{"compound": "Ta6CN2", "space_group": "#149", "system": "under uniaxial strain of +2.4% in the [0001] direction", "method": "PET-OMAD-S (machine-learned potential)", "average volume per atom [Å³/atom]": 13.4}
{"compound": "ordered In1.5Ga0.5S3", "space_group": "#146", "system": "under uniaxial strain of +0.75% in the [11-20] direction", "method": "PET-OMAD-S+D3(BJ) (machine-learned potential)", "average volume per atom [Å³/atom]": 20.4}
{"compound": "ZrMnAuIn", "space_group": "#99", "method": "PET-OMat-S (machine-learned potential)", "compression modulus [GPa]": 97}
{"compound": "NbMoN2", "space_group": "#166", "method": "PET-OMat-S (machine-learned potential)", "lowest optical phonon frequency at Γ (imaginary shown as negative) [cm-1]": -242.3}
{"compound": "ordered Mg0.25Cd0.25Zn0.5O", "space_group": "#156", "method": "DFT (PBEsol)", "average volume per atom [Å³/atom]": 12.9}
{"compound": "ordered Sn0.5Ge0.5", "space_group": "#194", "method": "PET-OMat-S (machine-learned potential)", "average volume per atom [Å³/atom]": 25.4}
{"compound": "LiPSe2", "space_group": "Cc", "system": "+2.4% biaxial strain in the (100) plane", "method": "GW (G0W0@PBE)", "computed band gap [eV]": 1.88}
{"compound": "forsterite (Mg2SiO4)", "system": "under uniaxial strain of -1.5% in the [100] direction", "experiment": "Mg2SiO4 (Pnma): a = 10.194 Å (single crystal, 296 K, back-reflection Weissenberg X-ray, on the paper's own axes); unstrained Mg2SiO4 (olivine, Pnma): density = 3.22 g/cm³", "method": "DFT (PBEsol)", "a [angstrom]": 10.04, "lattice constant b [angstrom]": 6.005, "lattice parameter c [angstrom]": 4.774, "volumetric mass density [g cm⁻³]": 3.247, "mean nearest-neighbour distance [angstrom]": 1.760, "shortest Mg–neighbor distance in the first coordination shell [angstrom]": 2.024}
{"compound": "Mo2AlN3", "space_group": "#71", "system": "at 8 GPa", "method": "DFT-LDA", "computed band gap [eV]": 0.00}
{"compound": "InTe", "space_group": "#187", "experiment": "InTe (tetragonal TlSe-type, I4/mcm): band gap = 0.4 eV (77 K, scanning tunnelling spectroscopy)", "method": "HSE06@PBE", "remark": "doubtful: differences from other cells or methods may come from unequal k-meshes, smearings or other settings", "computed band gap [eV]": 0.72}
{"compound": "ErSmMn3Co14", "space_group": "#160", "method": "DFT (PBE)", "a [angstrom]": 8.433, "lattice parameter c [angstrom]": 12.15}
{"compound": "Mn2ZnGe2O7", "space_group": "#113", "method": "PBE+U", "largest on-site spin moment [Bohr magnetons]": 4.660}
{"compound": "ordered MoS1.5Te0.5", "space_group": "#156", "method": "PBE+D3(BJ)", "a [angstrom]": 3.228, "lattice parameter c [angstrom]": 12.44, "volumetric mass density [g cm⁻³]": 6.149, "mean nearest-neighbour distance [angstrom]": 2.457}
{"compound": "ordered AlP0.25As0.5Sb0.25", "space_group": "#25", "system": "under uniaxial strain of +2.4% in the [100] direction", "method": "HSE06@PBE", "computed smallest direct gap [eV]": 1.481}
{"compound": "SnGeSi", "space_group": "#12", "method": "DFT-LDA", "average volume per atom [Å³/atom]": 24.2}
{"compound": "ordered PbS0.2Se0.8", "space_group": "#71", "system": "under uniaxial strain of +3.6% in the [001] direction", "method": "DFT (PBE)", "computed band gap [eV]": 0.24}
{"compound": "ordered HfS0.5Se1.5", "space_group": "#156", "system": "biaxially strained by +1% in the (0001) plane", "method": "PBE+D3(BJ)", "lowest optical phonon frequency at Γ (imaginary shown as negative) [cm-1]": 23.35}
{"compound": "ScGe2SbS5", "system": "sheet, +2% uniaxial strain along a shortest lattice vector", "method": "HSE06 hybrid DFT", "remark": "doubtful", "ionisation energy [eV]": 6.88}
{"compound": "cubic perovskite PbTiO3", "experiment": "PbTiO3 (P4mm): volume = 12.66 Å³/atom (90 K, diffraction)", "method": "DFT (PBEsol)", "average volume per atom [Å³/atom]": 12.0}
{"compound": "PtNiSi2", "space_group": "#26", "system": "biaxially strained by -1.5% in the (001) plane", "method": "RPBE", "remark": "doubtful: it includes the strain energy of another functional's geometry", "strain energy [meV/atom]": 9.554}
{"compound": "Al3PAsSb", "space_group": "#8", "method": "DFT (PBEsol)", "Voigt–Reuss–Hill shear modulus [GPa]": 37.13, "E_Hill [GPa]": 94.48, "Poisson's ratio (Voigt–Reuss–Hill average)": 0.272, "empirical-model Hv [GPa]": 5.606, "polycrystalline P-wave velocity [km/s]": 5.760}
{"compound": "MnS", "space_group": "#36", "experiment": "MnS (F-43m): volume = 21.95 Å³/atom (diffraction)", "method": "r2SCAN meta-GGA", "average volume per atom [Å³/atom]": 21.4}
{"compound": "ordered Si0.25Ge0.75C", "space_group": "#215", "system": "under uniaxial strain of -1% in the [001] direction", "method": "SevenNet-0 (machine-learned potential)", "average volume per atom [Å³/atom]": 11.7}
{"compound": "W3MoS8", "space_group": "P-6m2", "system": "-4.5% biaxial strain in the (0001) plane, other dimensions held", "method": "PET-MAD-S 1.6+D3(BJ) (machine-learned potential)", "strain energy [meV/atom]": 74.19, "mean in-plane normal stress in the tension-positive convention [GPa]": -15.58}